Compound  Symmetry  Case  Theory  Remark  Result  expt.
Sn2SeTe  -  sheet, +1% in-plane biaxial strain  LAK  doubtful: it relaxed to a cell whose proportions differ from the given one's by over 8%  electron affinity χ 3.10 eV  -
Hf2Pt2S6TeSe  P1  fixed Ti2Pt2S6TeSe cell  rVV10  doubtful: the gap is so narrow that the bands may be crossed or inverted  calculated smallest direct gap 0.425 eV  -
Fe2Rh8Zn2SnPb3  I4/mmm  +0.8% strain applied along the [001] axis  GGA-PBEsol  -  mean density of states in a window of roughly ±0.4 eV centred on E_F 0.687 states/eV per atom; spin polarisation of the electronic states near the Fermi level -54.13 %; highest spin magnetic moment among all atomic sites 3.166 Bohr magnetons; strain energy per atom 0.291 meV atom⁻¹; axial stress under uniaxial loading (tensile positive) 0.873 GPa  -
C10F8  P21/c  at 0.5 GPa  PET-OMat-S+D3(BJ) (machine-learned potential)  -  lowest zone-centre optic mode frequency (negative when imaginary) 12.61 cm⁻¹  -
Rb2KNaCu2Sb2  Pm  -  HSE  -  enthalpy of formation -0.36 eV per atom  -
Sr10N4SeS3  P1  -2% biaxial strain in the (010) plane  AM05  -  directionally averaged hole effective mass (harmonic mean) 1.802 m0  -
LaYCo2CSi2  Cm  -  PET-OMat-S (machine-learned potential)  -  lowest zone-centre optic mode frequency (negative when imaginary) 117.8 cm⁻¹  -
CuH  P63mc  +1.2% biaxial strain in the (0001) plane  LDA  -  volume per atom 7.5 Å3/atom  unstrained CuH (P63mc): volume 8.36 Å³/atom (diffraction)
Hf3SSeTe4  P3m1  P = 6 GPa  r²SCAN+D3(BJ)  -  cell parameter a 3.730 Å; lattice parameter c 18.41 Å; density 8.658 g cm⁻³; mean nearest-neighbour distance 2.710 Å; shortest bond length from S to its first coordination sphere 2.513 Å; longest S bond length in the first coordination shell 2.513 Å  -
Mo3Fe  Pm-3n  -  PET-OMat-S (machine-learned potential)  -  shear modulus (VRH average) 98.25 GPa; E_Hill 252.2 GPa; elastic modulus C11 392.1 GPa; elastic modulus C12 95.28 GPa; elastic modulus C44 74.12 GPa; ν_H 0.284  -
Mo4Co3Cu3  P3m1  -  MACE-MPA-0 (machine-learned potential)  without LO-TO splitting  highest Γ-point phonon frequency 228 cm⁻¹  -
ScIrRh2  P4/mmm  -  v2-sregTM  -  mean density of states in a window of roughly ±0.2 eV centred on E_F 0.918 states/eV per atom; average v_F 4.093 10⁵ m/s  -
Mn3Fe2Pd  P3m1  fixed Mn3Fe2Ni cell  r²SCAN  doubtful: a control may not isolate what it is meant to, or may not be quite as described  mean nearest-neighbour distance 2.581 Å; mean distance between the palladium site and the 12 closest atoms 2.638 Å  -
NbW4Si3C8  P3m1  -  LDA  -  mean density of states in a window of roughly ±0.4 eV centred on E_F 0.479 states/eV per atom  -
PbSnSeTe  P4mm  -1.5% strain applied along the [001] axis  GGA-PBEsol  -  volume per atom 29.6 Å3/atom  -
Au2AgCo2Zn2  C2/m  -  r²SCAN  -  bulk elastic modulus 135 GPa  -
As2TeSeBr2  Pm  -  rVV10  -  calculated smallest direct gap 0.904 eV  -
C20H10N2  P-1  P = 4.5 GPa  rVV10  doubtful: the cell isn't fully relaxed; without LO-TO splitting  highest Γ-point phonon frequency 3192 cm⁻¹  -
CdHg2ZnS4  P3m1  -  SevenNet-l3i5 (machine-learned potential)  without LO-TO splitting  highest Γ-point phonon frequency 301 cm⁻¹  -
SrBiPO6  P312  -  HSE  -  calculated band-gap energy 3.20 eV  -
Ca2PtPdPb4  Amm2  -  PET-MAD-S 1.6 (machine-learned potential)  doubtful: it relaxed to a cell whose proportions differ from the given one's by over 8%; without LO-TO splitting  highest Γ-point phonon frequency 148 cm⁻¹  -
C20H16Cl4Cu4P4  P-1  -  r²SCAN+rVV10  doubtful: it includes the strain energy of another functional's geometry  enthalpy of formation -0.08 eV per atom  -
MnNi7  I4/mmm  on the lattice of MnFe7  r²SCAN  -  mean density of states in a window of roughly ±0.2 eV centred on E_F 1.220 states/eV per atom; spin polarisation of the electronic states near the Fermi level -77.17 %; highest spin magnetic moment among all atomic sites 3.633 Bohr magnetons  -
Ba2Au2Zn  C2/m  -0.8% biaxial strain in the (001) plane  HSE  -  mean density of states in a window of roughly ±0.2 eV centred on E_F 0.585 states/eV per atom  -
C7H7IO4  P-1  -  rVV10  -  enthalpy of formation -0.55 eV per atom  -
ScAlO3  R-3c  -  MACE-MPA-0+D3(BJ) (machine-learned potential)  -  volume per atom 9.4 Å3/atom  ScAlO3 (Pnma): volume 9.30 Å³/atom (293 K, diffraction)
CIN  Pmmn  -  PET-MAD-S 1.6+D3(BJ) (machine-learned potential)  doubtful: it relaxed to a cell whose proportions differ from the given one's by over 8%  enthalpy of formation 0.42 eV per atom  CIN (R3m): formation enthalpy 39.71 kcal/mol (298 K)
C24H16  P2_1  P = 4 GPa  rVV10  -  volume per atom 7.8 Å3/atom  C24H16 (P21) at ambient pressure: volume 9.31 Å³/atom (293 K, diffraction)
BaAu2BiSb  P2_1/m  -  GGA-PBEsol  -  enthalpy of formation -0.61 eV per atom  -
SrV3O8  P2_1/m  -  r²SCAN  -  d_avg (Sr site to first-shell neighbours) 2.469 Å  -
Al4P2AsSb  P3m1  -  r²SCAN+D3(BJ)  -  calculated band-gap energy 0.74 eV  -
MgAs2O6  P-31m  -  rSCAN  -  enthalpy of formation -1.84 eV per atom  -